First-principles data

Crystal, Symmetry, Case, Method, Remark, Result, experiment
CSi₇ (010), Cm, 3.6 Å film, r²SCAN, -, computed minimum direct energy gap 0.972 eV, -
TbN, Fm-3m, "(001) surface, 4.9 Å film", WC, doubtful: it includes the strain energy of another functional's geometry, surface energy σ 1.29 J/m^2, -
ordered Ga₀.₂₅Sc₀.₂₅Al₀.₅N, Pm, -, PET-OMat-S (machine-learned potential), -, average volume per atom 11.8 A^3/atom, -
α-germanium selenide, -, "nanosheet, 1 layer", LDA, -, E_vac − E_VBM 4.38 eV, "GeSe (orthorhombic layered, Pnma): ionisation energy 5.48 eV (XPS)"
ordered ZnS₀.₂₅Se₀.₅Te₀.₂₅, P3m1, "neutral vacant Te site (Va_Te), 32-atom cell", PBE, -, average displacement of first-nearest-neighbor atoms away from the defect site -0.256 angstrom; maximum change in position of a host atom 0.602 angstrom, -
In2PSb, P3m1, "(11-20) surface, 17.8 Å film", r²SCAN, doubtful: it includes the strain energy of another functional's geometry, surface energy σ 0.36 J/m^2, -
InAl2N3, P3m1, "Hg substituting for Al (site 1 of 4), 1 in 12", PBEsol, -, unit cell dimension a 3.268 angstrom; c 16.08 angstrom; ⟨d⟩ from the doped site to its 4 NNs 2.269 angstrom; relative change in volume per atom 2.756 %, -
ordered Si₁.₅Ge₀.₅C, C2, -, PW91, doubtful: it includes the strain energy of another functional's geometry, formation energy per atom 0.22 eV/atom, -
chromium(II) fluoride, P2₁/c, -, PBE+U, -, average volume per atom 13.7 A^3/atom, volume 12.96 Å³/atom (diffraction)
Ta₂AgLiO₆, R3, "neutral Ta on the Ag site (Ta_Ag), 40-atom cell, from the pure elements", PBEsol, -, ΔEf -0.17 eV, -
Pd3AuSn2, P-3m1, "neutral Pd vacancy (14-fold site), 36-atom cell", revPBE, -, density of states within about 0.4 eV of the Fermi energy 0.362 states/eV per atom, -
Al₂CaSi₂, -, "(112̄0)-oriented film, about 8 Å thick", PBE, -, E_vac − E_VBM 3.92 eV, -
ordered Hf₀.₅Ti₀.₅N, P4/mmm, -, RPBE, -, computed energy gap 0.00 eV, -
Al₆P₅N, P31m, -, PBEsol+D3, -, electron effective mass m* 0.38 mₑ, -
ordered InGa₀.₅Al₀.₅O₃, R3, "neutral vacant O site (Va_O) (site 1 of 2), 40-atom cell, from the pure elements", MACE-MPA-0 (machine-learned potential), -, ΔEf 5.03 eV, -
Li₂AgNaSe₂, P4̄m2, -, revTPSS, -, "energy of mixing ΔE_mix (reference states: NaLiSe and AgLiSe, both in space group F4̄3m) 8.797 meV atom⁻¹", -